Task: estimate the DFT (r2SCAN) result for SiSrZn (P6_3/mmc) (remark: doubtful).
Answer: phonon resistivity ρ_ph perpendicular to c at T = 300 K 56.75 μΩ·cm, 300 K lattice-scattering resistivity along c 239.8 μΩ·cm, dimensionless electron–phonon coupling λ_el-ph 0.174 and mean free path of electrons at 300 K 10.19 nm

Task: estimate the DFT (PBEsol) result for Al4PdSi (R-3m).
Answer: phonon resistivity ρ_ph perpendicular to c at T = 300 K 11.63 μΩ·cm, 300 K lattice-scattering resistivity along c 28.60 μΩ·cm, dimensionless electron–phonon coupling λ_el-ph 0.480 and mean free path of electrons at 300 K 9.173 nm

Q: What does DFT (r2SCAN) give for Cu4BP (P4/mmm)?
A: The phonon resistivity ρ_ph perpendicular to c at T = 300 K is 7.720 μΩ·cm, the 300 K lattice-scattering resistivity along c is 10.26 μΩ·cm, the dimensionless electron–phonon coupling λ_el-ph is 0.422 and the mean free path of electrons at 300 K is 8.998 nm.

Task: estimate the DFT (r2SCAN) result for AgPdSi2Sr (I-4m2).
Answer: phonon resistivity ρ_ph perpendicular to c at T = 300 K 20.54 μΩ·cm, 300 K lattice-scattering resistivity along c 10.97 μΩ·cm, dimensionless electron–phonon coupling λ_el-ph 0.391 and mean free path of electrons at 300 K 8.464 nm

Q: What does DFT (r2SCAN) give for Ni2Si (P-62m)?
A: The phonon resistivity ρ_ph perpendicular to c at T = 300 K is 15.85 μΩ·cm, the 300 K lattice-scattering resistivity along c is 10.14 μΩ·cm, the dimensionless electron–phonon coupling λ_el-ph is 0.207 and the mean free path of electrons at 300 K is 12.55 nm.
Experimentally, Ni2Si (orthorhombic, Pnma) has a resistivity of 25 μΩ cm (approximate).

Q: What does DFT (PBEsol) give for PtSiTa (P6_3mc) (remark: doubtful)?
A: The phonon resistivity ρ_ph perpendicular to c at T = 300 K is 97.92 μΩ·cm, the 300 K lattice-scattering resistivity along c is 109.8 μΩ·cm, the dimensionless electron–phonon coupling λ_el-ph is 1.210 and the mean free path of electrons at 300 K is 1.463 nm.
In experiments on PtSiTa (Pnma), the electron–phonon coupling constant is 0.57 (polycrystal, by McMillan's formula, inverted McMillan formula from Tc and the Debye temperature).

Q: What does DFT (r2SCAN) give for CoPdSn2 (P-3m1) (on the lattice of CoCuSn2)?
A: The phonon resistivity ρ_ph perpendicular to c at T = 300 K is 6.564 μΩ·cm, the 300 K lattice-scattering resistivity along c is 21.36 μΩ·cm, the dimensionless electron–phonon coupling λ_el-ph is 0.288 and the mean free path of electrons at 300 K is 11.04 nm.

Q: What does DFT (r2SCAN) give for CSi2SrW2 (P4/mmm)?
A: The phonon resistivity ρ_ph perpendicular to c at T = 300 K is 40.69 μΩ·cm, the 300 K lattice-scattering resistivity along c is 137.2 μΩ·cm, the dimensionless electron–phonon coupling λ_el-ph is 0.704 and the mean free path of electrons at 300 K is 3.776 nm.

Q: What does DFT (r2SCAN) give for CN5V2Zr4 (P3m1) (remark: doubtful)?
A: The phonon resistivity ρ_ph perpendicular to c at T = 300 K is 164.3 μΩ·cm, the 300 K lattice-scattering resistivity along c is 141.6 μΩ·cm, the dimensionless electron–phonon coupling λ_el-ph is 0.599 and the mean free path of electrons at 300 K is 1.970 nm.

Q: What does DFT (r2SCAN) give for WPd2Ag (P4/mmm)?
A: The phonon resistivity ρ_ph perpendicular to c at T = 300 K is 10.09 μΩ·cm, the 300 K lattice-scattering resistivity along c is 13.55 μΩ·cm, the dimensionless electron–phonon coupling λ_el-ph is 0.380 and the mean free path of electrons at 300 K is 11.65 nm.

Q: What does DFT (PBEsol) give for TiNi5Sb (P4/mmm) (on the lattice of TiPd5Sb)?
A: The phonon resistivity ρ_ph perpendicular to c at T = 300 K is 77.26 μΩ·cm, the 300 K lattice-scattering resistivity along c is 108.4 μΩ·cm, the dimensionless electron–phonon coupling λ_el-ph is 0.338 and the mean free path of electrons at 300 K is 3.576 nm.

Q: What does DFT (r2SCAN) give for OZr2 (P-3m1)?
A: The phonon resistivity ρ_ph perpendicular to c at T = 300 K is 36.57 μΩ·cm, the 300 K lattice-scattering resistivity along c is 14.29 μΩ·cm, the dimensionless electron–phonon coupling λ_el-ph is 0.359 and the mean free path of electrons at 300 K is 7.297 nm.

Task: estimate the DFT (r2SCAN) result for W2Nb3C5 (P-6m2).
Answer: phonon resistivity ρ_ph perpendicular to c at T = 300 K 32.97 μΩ·cm, 300 K lattice-scattering resistivity along c 132.7 μΩ·cm, dimensionless electron–phonon coupling λ_el-ph 0.856 and mean free path of electrons at 300 K 2.707 nm

Task: estimate the DFT (r2SCAN) result for Al2Ga3Sc (P-3m1).
Answer: phonon resistivity ρ_ph perpendicular to c at T = 300 K 15.61 μΩ·cm, 300 K lattice-scattering resistivity along c 33.24 μΩ·cm, dimensionless electron–phonon coupling λ_el-ph 0.302 and mean free path of electrons at 300 K 14.01 nm

Task: estimate the DFT (r2SCAN) result for AsCHfTi (P-6m2).
Answer: phonon resistivity ρ_ph perpendicular to c at T = 300 K 38.35 μΩ·cm, 300 K lattice-scattering resistivity along c 86.96 μΩ·cm, dimensionless electron–phonon coupling λ_el-ph 0.713 and mean free path of electrons at 300 K 2.829 nm

Q: What does DFT (r2SCAN) give for CuPtW (P4/nmm)?
A: The phonon resistivity ρ_ph perpendicular to c at T = 300 K is 9.743 μΩ·cm, the 300 K lattice-scattering resistivity along c is 23.46 μΩ·cm, the dimensionless electron–phonon coupling λ_el-ph is 0.290 and the mean free path of electrons at 300 K is 13.23 nm.

Task: estimate the DFT (r2SCAN) result for Nb5Ta2 (R-3m).
Answer: phonon resistivity ρ_ph perpendicular to c at T = 300 K 23.09 μΩ·cm, 300 K lattice-scattering resistivity along c 24.36 μΩ·cm, dimensionless electron–phonon coupling λ_el-ph 1.331 and mean free path of electrons at 300 K 2.361 nm

Task: estimate the DFT (r2SCAN) result for AgSr2 (I4/mmm) (on the lattice of Ba2Ag).
Answer: phonon resistivity ρ_ph perpendicular to c at T = 300 K 32.43 μΩ·cm, 300 K lattice-scattering resistivity along c 25.94 μΩ·cm, dimensionless electron–phonon coupling λ_el-ph 0.500 and mean free path of electrons at 300 K 6.886 nm

Task: estimate the DFT (r2SCAN) result for CuPY (P-6m2).
Answer: phonon resistivity ρ_ph perpendicular to c at T = 300 K 29.00 μΩ·cm, 300 K lattice-scattering resistivity along c 39.76 μΩ·cm, dimensionless electron–phonon coupling λ_el-ph 0.392 and mean free path of electrons at 300 K 5.322 nm

Task: estimate the DFT (r2SCAN) result for trigonal BaSi2.
Answer: phonon resistivity ρ_ph perpendicular to c at T = 300 K 27.68 μΩ·cm, 300 K lattice-scattering resistivity along c 48.34 μΩ·cm, dimensionless electron–phonon coupling λ_el-ph 0.348 and mean free path of electrons at 300 K 9.123 nm

Q: What does DFT (PBEsol) give for NbAu2 (P6/mmm) (remark: doubtful)?
A: The phonon resistivity ρ_ph perpendicular to c at T = 300 K is 24.34 μΩ·cm.

Q: What does DFT (r2SCAN) give for Cu2LiSr (R-3m)?
A: The phonon resistivity ρ_ph perpendicular to c at T = 300 K is 9.880 μΩ·cm, the 300 K lattice-scattering resistivity along c is 18.23 μΩ·cm, the dimensionless electron–phonon coupling λ_el-ph is 0.211 and the mean free path of electrons at 300 K is 16.22 nm.

Q: What does DFT (PBEsol) give for ZrRh2Pd (P4/mmm) (on the lattice of TiRh2Pd)?
A: The phonon resistivity ρ_ph perpendicular to c at T = 300 K is 9.042 μΩ·cm, the 300 K lattice-scattering resistivity along c is 9.247 μΩ·cm, the dimensionless electron–phonon coupling λ_el-ph is 0.265 and the mean free path of electrons at 300 K is 9.701 nm.

Task: estimate the DFT (PBEsol) result for ZrTi5C6 (P-3m1).
Answer: phonon resistivity ρ_ph perpendicular to c at T = 300 K 14.62 μΩ·cm, 300 K lattice-scattering resistivity along c 15.28 μΩ·cm, dimensionless electron–phonon coupling λ_el-ph 0.196 and mean free path of electrons at 300 K 19.30 nm